Simulation summary

compound & space group & case & theory & remark & result & lab value \\
\hline
monoclinic Ba6 Ir1 O2 & No. 12 & gap: HSE06, wavelength: 365, period: 100, width: 30, height: 150 & Meep, on r2SCAN & - & ER of the wire-grid polarizer (WGP) at 365 nm 14.4 dB; 365 nm transmittance as a wire-grid polarizer 63 % & - \\
pyrite-type magnesium dioxide & - & - & r2SCAN meta-GGA & - & formation energy per atom -1.9 eV atom⁻¹ & formation enthalpy -148.9 kcal/mol (298 K) \\
tetragonal Al2 Hg1 S4 & No. 82 & - & Boltzmann equation in r2SCAN & - & Wigner coherence term as a fraction of the total lattice thermal conductivity at 300 K (r2SCAN, Boltzmann transport) 4.00 %; ratio of largest to smallest principal lattice thermal conductivity at 300 K from the phonon Boltzmann equation at the r²SCAN level 1.00; lowest directional κ$_L$ at 300 K (r2SCAN, phonon BTE) 2.61 W m⁻¹ K⁻¹; mean fractional phonon linewidth at T = 300 K from r²SCAN Boltzmann transport calculations 2.20 %; average κ$_L$ at 300 K (BTE, r2SCAN) 2.62 W m⁻¹ K⁻¹; average lattice thermal conductivity at 300 K for a grain size of 20 nm (r2SCAN) 1.11 W m⁻¹ K⁻¹ & - \\
orthorhombic dipotassium tritelluride & No. 62 & - & r2SCAN+rVV10 & - & rigidity modulus 10 GPa; modulus of elasticity 25 GPa & - \\
monoclinic In1 S1 Te1 & No. 14 & - & r2SCAN's bands fitted to HSE06's (with spin-orbit coupling) & - & band-gap energy of the bands employed, from HSE06 with spin-orbit coupling (SOC) 0.46 eV & - \\
tetragonal strontium selenate & No. 88 & - & HSE06 hybrid DFT & - & calculated energy gap 5.9 eV & - \\
2H-tungsten(IV) telluride & - & - & rev-vdW-DF2 & - & volume 25 Å^3/atom & - \\
tetragonal Nb1 Pd1 Ti2 & No. 123 & - & r2SCAN+rVV10, for the best-conducting or the mean polarisation & above a zero of ε1 at 2.92 eV that is too damped to count & lowest plasmon energy for the most conductive or the average polarisation 10.65 eV & - \\
triclinic Lu1 Mo1 O4 & No. 2 & - & an independent-particle absorption spectrum (r2SCAN, shifted to HSE06's gap) & - & calculated absorption onset offset E$_{onset}$ − E$_g$ 0.09 eV; birefringence value (Δn) at λ = 589 nm 0.712; n(589 nm) 2.66 & - \\
monoclinic Hf3 O8 Sn1 & No. 3 & - & r2SCAN meta-GGA & - & r2SCAN full-QHA average linear CTE at 300 K 2.9 ×10⁻⁶ K⁻¹; r²SCAN fraction of the positive part of CTE(300 K) compensated by modes with γ$_i$ < 0 21 % & Hf3 O8 Sn1 (alloy, Pbcn): linear thermal expansion coefficient 4 10⁻⁶/K (303 to 1073 K, approximate mean over 30 to 800 degC) \\
rhombohedral Bi8 Te3 & No. 166 & - & Boltzmann equation in r2SCAN+D4 & without scattering by electrons; metallic, and in good metals electrons carry most of the heat; the lattice part leaves out scattering by electrons, so may be too high & average κ$_L$ at 300 K (BTE, r2SCAN) 1.49 W m⁻¹ K⁻¹ & - \\
MgSnP2 & I-42d & - & a fit to the RPA's screening (on r2SCAN's bands) & - & reciprocal screening length 1.16 Å⁻¹ & - \\
cubic cobalt sulfoantimonide & No. 198 & temperature: 600, carriers: electrons, doping: 19 & r2SCAN's bands with HSE06's correction to the gap (with spin-orbit coupling) & - & calculated electronic band gap E$_g$ with SOC included 1.35 eV & CoSbS (Pbca): band gap 0.69 eV (thermal gap from high-temperature resistivity, Arrhenius fit of resistivity) \\
t-hafnium(IV) oxide & - & temperature: 300 & HSE06 hybrid DFT & - & κ$_{ph}$ at 300 K along the most thermally conductive direction, from the BTE at the HSE06 level 4.32 W m⁻¹ K⁻¹; HSE06-BTE average κ$_{lat}$ at 300 K with no isotope scattering 4.14 W m⁻¹ K⁻¹; relative weight of the four-phonon channel in the scattering of phonons that carry heat, from HSE06-based Boltzmann transport at 300 K 15.6 %; mean free path above which phonons carry half of the heat at 300 K (Boltzmann transport, HSE06) 1.6 nm; κ$_{lat}$ (a axis, 300 K, HSE06 BTE) 4.32 W m⁻¹ K⁻¹; HSE06-BTE κ$_l$ ∥ b at 300 K 4.32 W m⁻¹ K⁻¹ & HfO2 (phase not stated): thermal conductivity 1.67 W/(m K) (311 K) \\
rhombohedral lithium metaniobate & No. 161 & - & HSE06 hybrid DFT & - & calculated smallest valence-to-conduction band separation at the same k-point 5.10 eV & smallest direct gap 4.3 eV (single crystal, 298 K, direct transition) \\
RbInTe2 & I4/mcm & - & strained cells' stresses (r2SCAN) & - & longitudinal elastic modulus (AMSET input) 32 GPa & - \\
tetragonal Be1 S4 Zn3 & No. 121 & temperature: 300 & Boltzmann equation in r2SCAN+rVV10 & - & isotropically averaged lattice contribution to the thermal conductivity at 300 K (vdW-corrected r2SCAN) 19.43 W m⁻¹ K⁻¹; lowest directional κ$_L$ at 300 K (r2SCAN, phonon BTE) 19.28 W m⁻¹ K⁻¹; ratio of largest to smallest principal lattice thermal conductivity at 300 K from the phonon Boltzmann equation at the r²SCAN level 1.02; mean fractional phonon linewidth at T = 300 K from r²SCAN Boltzmann transport calculations 0.73 %; Wigner coherence term as a fraction of the total lattice thermal conductivity at 300 K (r2SCAN, Boltzmann transport) 0.63 % & - \\
orthorhombic Gd2 O1 Se2 & No. 62 & - & Meep, on r2SCAN with the gap of HSE06 & - & ER of the wire-grid polarizer (WGP) at 365 nm 6.1 dB; 365 nm transmittance as a wire-grid polarizer 87 % & - \\
SrAgTeF & P4/nmm & - & r2SCAN+rVV10 & - & lattice thermal conductivity κ$_a$ at 300 K from r2SCAN BTE calculations 1.06 W m⁻¹ K⁻¹; κ$_{lat}$,b (300 K, BTE, r2SCAN) 1.06 W m⁻¹ K⁻¹; lattice thermal conductivity along the c axis at 300 K (BTE, r2SCAN) 0.73 W m⁻¹ K⁻¹; κ-weighted median phonon MFP (r2SCAN, BTE, 300 K) 4.6 nm; r2SCAN-BTE orientationally averaged lattice thermal conductivity at 300 K in the isotopically pure limit 0.95 W m⁻¹ K⁻¹; four-phonon scattering rate of heat-carrying phonons normalized to their total rate at 300 K (Boltzmann equation, r2SCAN functional) 23.8 % & - \\
Ni2Ge3O8 & C2/m & - & r2SCAN+U & - & volume 10 Å^3/atom & - \\
rhombohedral Ge1 Li2 Pd2 & No. 166 & - & r2SCAN meta-GGA & - & density 7.18 g/cm^3; energy above the convex hull of competing phases 23 meV atom⁻¹; cohesive energy 3.59 eV atom⁻¹; total DOS at the Fermi energy 0.29 per eV per atom & - \\
TlSe-type InGaTe2 & I4/mcm & - & r2SCAN+rVV10 & - & density 6.12 g/cm^3; energy above the convex hull of competing phases 79 meV atom⁻¹; cohesive energy 3.02 eV atom⁻¹; total DOS at the Fermi energy 0.05 per eV per atom & - \\
monoclinic La5 Se7 & No. 12 & - & r2SCAN meta-GGA & - & spectral width of the transparent region above the lowest plasmon frequency 0.92 eV; width of the energy window where the principal components of Re ε differ in sign 0.33 eV; chroma C* 6; color coordinate L* 54; red–green coordinate a* 0.00; colour coordinate b* -6 & - \\
β-tricadmium tellurate & - & - & r2SCAN meta-GGA & - & formation energy per atom -1.3 eV atom⁻¹ & - \\